An atomically thin sheet of Hf3 S4 Se4 Zr1 [P3m1] (2 layers) was studied in LDA (remark: doubtful), where its electron affinity equals 5.39 eV. the N2 Nb1 S1 Y1(11-20) surface [P-6m2] (7.3 Å film) was studied in GGA-PBEsol, where its electron affinity equals 4.82 eV. Within HSE06@PBE, the chalcopyrite cadmium germanium phosphide(110) surface (4.0 Å film) is found to have an electron affinity of 4.16 eV. Measurements on CdGeP2 (chalcopyrite, I-42d) find an electron affinity of 3.98 eV. the β-silicon nitride(0001) surface (4.4 Å film) was studied in HSE06@PBE, where its electron affinity equals 4.08 eV. In experiments on Si3N4 (amorphous), the electron affinity is 2.1 eV. Within HSE06+D3(BJ), the 2H-aluminum nitride(10-10) surface (13.5 Å film) is found to have an electron affinity of 2.59 eV. In the lab, AlN (P63mc) shows an electron affinity of 1.9 eV. the Ge5 S1 Se2 Te2(010) surface [Cm] (8.0 Å film) was studied in HSE, where its electron affinity equals 4.09 eV. the Al3 As3 Ga1 P1(010) surface [Cm] (8.0 Å film) was studied in SCAN, where its electron affinity equals 4.17 eV. A sheet of BiSbSeTe2 was studied in GGA-PBEsol, where its electron affinity equals 4.48 eV. An atomically thin sheet of gallium selenide was studied in GGA-PBE, where its electron affinity equals 4.01 eV. The (111) surface of cubic SrF2 [Fm-3m] (16.6 Å film) was studied in HSE06@PBE, where its electron affinity equals 1.03 eV. An atomically thin sheet of β-gallium telluride (2 layers) was studied in PBE+D3, where its electron affinity equals 4.07 eV. Within GGA-PBE, the (001) surface of monoclinic GaAlO3 [C2/m] (16.7 Å film) is found to have an electron affinity of 4.70 eV. A sheet of β-PbO [Pbcm] (3 layers) was studied in HSEsol, where its electron affinity equals 2.34 eV. Within PBE+D3(BJ), an atomically thin sheet of 3R-molybdenum disulphide (3 layers) (remark: doubtful) is found to have an electron affinity of 4.16 eV. In experiments on MoS2 (P63/mmc), the electron affinity is 4 eV. The (11-20) surface of Mg2ZnS3 [P-3m1] (9.1 Å film) was studied in GGA-PBEsol, where its electron affinity equals 4.04 eV. Within GGA-PBEsol, the ordered AlP0.75As0.25(010) surface [Cm] (9.8 Å film) is found to have an electron affinity of 4.77 eV. the cobalt antimony sulfide(001) surface [P213] (11.7 Å film) was studied in revPBE, where its electron affinity equals 4.21 eV. the A-type lutetia(0001) surface [P-3m1] (11.5 Å film) was studied in GGA-PBE, where its electron affinity equals 2.75 eV. In experiments on Lu2O3 (Ia-3), the electron affinity is 2 eV. the yttria(0001) surface [R-3c] (7.6 Å film) was studied in GGA-PBE, where its electron affinity equals 1.38 eV. In the lab, Y2O3 (Ia-3) shows an electron affinity of 1.84 eV. A (11-20)-cut slab of germanium telluride (about 13 Å thick) was studied in LDA, where its electron affinity equals 4.37 eV. Within GGA-PBEsol, the (11-20) surface of SiGe [R-3m] (7.9 Å film, hydrogen-capped) is found to have an electron affinity of 3.44 eV. Within HSE06@PBE, the zinc-blende gallium arsenide(110) surface (4.1 Å film) is found to have an electron affinity of 3.51 eV. In experiments on it, the electron affinity is 4.07 eV (single crystal, (110) face, photoelectric threshold minus gap). An atomically thin sheet of ordered InTe0.5Se0.5 [R3m] (2 layers) was studied in LDA (remark: doubtful), where its electron affinity equals 4.48 eV. the C2 Tl1 V1(11-20) surface [R3m] (5.2 Å film) was studied in LDA, where its electron affinity equals 4.55 eV. the zinc-blende indium phosphide(110) surface (8.4 Å film) was studied in HSE06@PBE, where its electron affinity equals 3.80 eV. Measurements on the (110) surface of InP (F-43m) find an electron affinity of 4.4 eV ((110) face, derived from the photoelectric threshold). Within PBE+D3(BJ), a sheet of InGaO2 [R3m] (2 layers) (remark: doubtful) is found to have an electron affinity of 5.46 eV. Within PBE+D3(BJ), the ordered Sr0.5Ca0.5O(11-20) surface [P-6m2] (3.4 Å film) is found to have an electron affinity of 1.14 eV. The (110) surface of orthorhombic tridymite (SiO2) [C2221] (13.0 Å film) was studied in r²SCAN, where its electron affinity equals 4.65 eV. In experiments on SiO2 (amorphous), the electron affinity is 0.9 eV (298 K). Within r²SCAN, a sheet of CdZnCl4 [C2/m] (1 layer) is found to have an electron affinity of 3.46 eV. Within WC, an atomically thin sheet of Cl6 Co1 Ir1 is found to have an electron affinity of 5.33 eV. Within GGA-PBE, an atomically thin sheet of In3 S1 Te2 (remark: doubtful) is found to have an electron affinity of 4.29 eV. the tetragonal germanium disulfide(110) surface [I-42d] (7.9 Å film) was studied in HSE, where its electron affinity equals 4.36 eV.